DFT results

| Crystal | Space group | Case | Method | Remark | Result | experimental value |
|---|---|---|---|---|---|---|
| Ba2YNbO6 | Fm-3m, #225 | -0.5% biaxial strain in the (111) plane | RPBE | - | calculated VBM–CBM gap 2.87 eV | unstrained Ba2YNbO6 (Fm-3m): band gap = 3.8 eV (powder, diffuse reflectance) |
| GeSi5 | P3m1, #156 | +1.5% biaxial strain in the (0001) plane | optB88-vdW | - | energy difference ΔE with respect to the unstrained lattice 5.793 meV/atom; half-trace of the in-plane stress tensor (compression negative) 2.877 GPa | - |
| ordered Al0.8In0.2N | R-3m, #166 | - | PET-OMat-S (machine-learned potential) | - | arithmetic mean of the Voigt and Reuss shear moduli 155.9 GPa; E_VRH 377.7 GPa; C11 469.4 GPa; C12 141.4 GPa; C13 58.81 GPa; C33 508.2 GPa | - |
| ordered PtPdGe0.5Si1.5 | Pm, #6 | -1.5% uniaxial strain along [001] | GGA-PBEsol | - | volume per atom 15.0 Å^3/atom | - |
| K4ZnP2 | C222_1, #20 | +1.5% biaxial strain in the (001) plane | DFT-LDA | - | energy difference ΔE with respect to the unstrained lattice 1.820 meV/atom; half-trace of the in-plane stress tensor (compression negative) 0.681 GPa | - |
| Sc3Ga2N5 | I4/mmm | - | GGA-PBE | - | arithmetic mean of the Voigt and Reuss shear moduli 132.7 GPa; E_VRH 324.6 GPa; C11 374.9 GPa; C12 49.64 GPa; C13 141.4 GPa | - |
| HfTi2VN4 | P2/m, #10 | - | DFT-LDA | - | magnetic moment 0.00 μB/atom | - |
| CaPbZr2O6 | Pmm2, #25 | at 2.5 GPa | GGA-PBE | - | cell parameter a 4.081 Å; lattice constant b 8.202 Å; cell parameter along the c axis 4.308 Å; density ρ 6.054 g/cm³; mean nearest-neighbor separation 2.116 Å; mean bond length between the Ca site and its 8 nearest neighbours 2.654 Å | - |
| CsCl-type MgAg | - | - | r2SCAN+D4 | - | average DOS within approximately ±0.2 eV of the Fermi level 0.273 states/eV per atom; average electron speed at the Fermi level 13.41 10⁵ m/s | - |
| Ga3Al2AsSb4 | Cm | -2% biaxial strain in the (001) plane | GGA-PBEsol | - | cell parameter a 13.88 Å; lattice constant b 4.198 Å; cell parameter along the c axis 10.49 Å; density ρ 5.088 g/cm³; mean nearest-neighbor separation 2.555 Å; shortest As–neighbor distance in the first coordination shell 2.443 Å | - |
| TiMoN2 | Pmm2, #25 | - | GGA-PBEsol | - | lowest zone-center optical phonon frequency (negative if imaginary) 259.6 cm-1 | - |
| ordered Ta1.5Nb0.5O5 | Pm, #6 | +3% biaxial strain in the (100) plane | GGA-PBEsol | - | maximum first-shell bond length around niobium 2.289 Å; lattice strain Δd/d0 of the (100) planes -2.070 % | - |
| Ta2Zr3CN4 | Amm2 | - | PET-OMat-S (machine-learned potential) | - | arithmetic mean of the Voigt and Reuss shear moduli 131.9 GPa; E_VRH 336.3 GPa; Poisson's ratio (Voigt–Reuss–Hill average) 0.274; longitudinal wave velocity of the polycrystalline aggregate 6.591 km s⁻¹; vt (polycrystal) 3.675 km s⁻¹; Debye temperature ΘD from the average sound velocity 532.7 K | - |
| ScAlAs2 | P4/mmm | - | GGA-PBEsol | - | volume per atom 19.3 Å^3/atom | - |
| ordered GdAl0.5Ga0.5O3 | Cm, #8 | - | MACE-MPA-0 (machine-learned potential) | - | lowest zone-center optical phonon frequency (negative if imaginary) -125.7 cm-1 | - |
| GaAl5P3As3 | Cm, #8 | - | PET-MAD-S 1.6 (machine-learned potential) | - | arithmetic mean of the Voigt and Reuss shear moduli 43.24 GPa; E_VRH 108.2 GPa; Poisson's ratio (Voigt–Reuss–Hill average) 0.252; Vickers hardness predicted by an empirical model 6.529 GPa; longitudinal wave velocity of the polycrystalline aggregate 6.251 km s⁻¹; vt (polycrystal) 3.601 km s⁻¹ | - |
| GeO2 | C222_1, #20 | - | PET-OMat-S (machine-learned potential) | - | volume per atom 16.9 Å^3/atom | GeO2 (P42/mnm): volume = 9.26 Å³/atom (diffraction) |
| Zn3Se2Te | P-3m1, #164 | - | GGA-PBE | - | calculated VBM–CBM gap 0.00 eV | - |
| AuCl | - | sheet, on the lattice of AuBr | PBE0@PBE | - | electron affinity χ 2.76 eV | - |
| SnSi2O6 | C2 | +3.6% shear strain between [001] and [010] | GGA-PBEsol | - | energy difference ΔE with respect to the unstrained lattice 1.248 meV/atom; shearing stress (τ) 0.803 GPa | - |
| MgO | Fm-3m | - | GGA-PBE | - | calculated direct gap Eg,dir 4.489 eV | band gap = 7.8 eV (rock-salt, approximate) |
| Ir2Si | P6_3/mmc, #194 | on the lattice of Pt2Si | GGA-PBE | - | average DOS within approximately ±0.2 eV of the Fermi level 0.909 states/eV per atom | - |
| ordered TiSi0.5Ge0.5O4 | Immm, #71 | +0.5% biaxial strain in the (001) plane | GGA-PBEsol | - | volume per atom 9.6 Å^3/atom | - |
| W2MoS4Se2 | - | sheet, +2% biaxial strain in its plane | RPBE | doubtful | electron affinity χ 4.27 eV | - |
| Cd2ZnSe3 | Imm2, #44 | - | SevenNet-0+D3(BJ) (machine-learned potential) | - | formation energy per atom -0.60 eV atom⁻¹ | - |
| SrZrO3 | Pm-3m, #221 | on the lattice of BaZrO3 | GGA-PBEsol | - | average ε∞ 4.668; direction-averaged n(0) 2.161; optical anisotropy Δn (ne − no) 0.000 | - |
| ordered In0.6Ga0.4As0.2Sb0.8 | R3m, #160 | -2.4% biaxial strain in the (0001) plane | vdW-DF-cx | doubtful | average DOS within approximately ±0.2 eV of the Fermi level 0.072 states/eV per atom | - |
| HfO2 | P-3m1, #164 | - | HSE06 hybrid DFT | - | calculated VBM–CBM gap 6.15 eV | HfO2 (phase not stated): band gap = 5.5 eV (bulk) |
| YSc3Ga3N7 | I4mm | - | MACE-MPA-0 (machine-learned potential) | - | lowest zone-center optical phonon frequency (negative if imaginary) -291.5 cm-1 | - |
| Li2CaMgP2O8 | P-3, #147 | - | GGA-PBE | - | C33 151.8 GPa; C44 52.46 GPa; Poisson's ratio (Voigt–Reuss–Hill average) 0.284; longitudinal wave velocity of the polycrystalline aggregate 7.194 km s⁻¹; vt (polycrystal) 3.950 km s⁻¹; Debye temperature ΘD from the average sound velocity 595.1 K | - |
| orthorhombic KCNS | - | - | vdW-DF | doubtful | hole effective mass mh* harmonically averaged over directions 1.633 mₑ | - |
| Sc6InN7 | Immm | - | MACE-MPA-0 (machine-learned potential) | - | volume per atom 11.7 Å^3/atom | - |